Calculated properties

With r²SCAN, we obtain for Li₁₂Ca₄La in P6̄m2, no. 187 a formation energy of 0.04 eV per atom.
With r²SCAN, we obtain for V3Re3BeSi2 in P-62m a shear modulus of 140.6 GPa and a Young's modulus of 358 GPa.
Calculations on ThTaN₃ in R3c, no. 161 with r²SCAN yield a volume of 13.3 Å³ per atom.
With r²SCAN+rVV10, we obtain for Tl₃InCl₄ in R3m, no. 160 a volume of 29.7 Å³ per atom.
Calculations on tetragonal PtS with r²SCAN yield a bulk modulus of 144 GPa.
Calculations on Li₂CuO₂ in Immm, no. 71 with r²SCAN yield a bulk modulus of 101 GPa.
With GGA-PBE, we obtain for U₂W in P6/mmm, no. 191 a volume of 18.7 Å³ per atom.
With r²SCAN, we obtain for LiNdS₂ in Cm, no. 8 a volume of 22.9 Å³ per atom.
With r²SCAN, we obtain for La₂NiFeO₆ in R3̄, no. 148 a largest atomic moment of 3.72 μB, a magnetisation of 0.10 T, a size of the spin polarisation at Fermi level of 100 % and a lead of parallel spins over the best other order of -37 meV per magnetic atom.
With r²SCAN+U, we obtain for CuVF₆ in P4/mmm, no. 123 a largest atomic moment of 0.79 μB, a magnetisation of 0.00 T, a size of the spin polarisation at Fermi level of 0.0 % and a lead of parallel spins over the best other order of -61 meV per magnetic atom.
With r²SCAN, we obtain for Li₃InO₃ in P3̄1c, no. 163 a formation energy of -1.95 eV per atom.
With r²SCAN, we obtain for MgZnO₂ in P4/mmm, no. 123 a formation energy of -2.26 eV per atom.
Calculations on LuIrBe in Imm2 with r²SCAN yield a volume of 16.0 Å³ per atom.
Calculations on RbNiO₂ in C2/m, no. 12 with r²SCAN+U yield a largest atomic moment of 1.09 μB, a magnetisation of 0.00 T and a lead of parallel spins over the best other order of -8 meV per magnetic atom.
With r²SCAN, we obtain for Fe₅Pd₃B in Pm, no. 6 a largest atomic moment of 3.07 μB, a magnetisation of 0.00 T, a size of the spin polarisation at Fermi level of 0.0 % and a lead of parallel spins over the best other order of -6 meV per magnetic atom.
With r²SCAN+rVV10, we obtain for PbU₂O₄Cl₄ in P2/m, no. 10 a calculated band gap of 1.07 eV.
Calculations on Co₄NiPt in C2, no. 5 with r²SCAN yield a largest atomic moment of 2.05 μB, a magnetisation of 1.44 T, a size of the spin polarisation at Fermi level of 71 % and a lead of parallel spins over the best other order of 111.9 meV per magnetic atom.
Calculations on Th₂CF₂ in R3̄m, no. 166 with r²SCAN+rVV10 yield a formation energy of -2.40 eV per atom.
Calculations on Zr₃Ti₃P₂S₄ in P3m1, no. 156 with r²SCAN yield a density of 5.01 g/cm³, a cohesive energy of 5.71 eV/atom and a states at Fermi level of 0.571 per eV per atom.
With GGA-PBE, we obtain for NdAuSn in P63mc a density of 10.02 g/cm³, an energy above competing phases of 11 meV/atom and a states at Fermi level of 0.17 per eV per atom.
In the lab, AlPO4 (I-4) shows a volume of 12.94 Å³/atom (diffraction). Calculations on AlPO₄ in I4̄, no. 82 with r²SCAN yield a volume of 15.3 Å³ per atom.
Calculations on KCrTi2O6 in C2/m with r²SCAN+U yield a formation energy of -2.89 eV per atom.
With r²SCAN, we obtain for Ta2CN in P63/mmc a bulk modulus of 329 GPa.
With GGA-PBE, we obtain for KCaH3 in Pnma a density of 1.54 g/cm³, an energy above competing phases of 37 meV/atom and a cohesive energy of 2.30 eV/atom.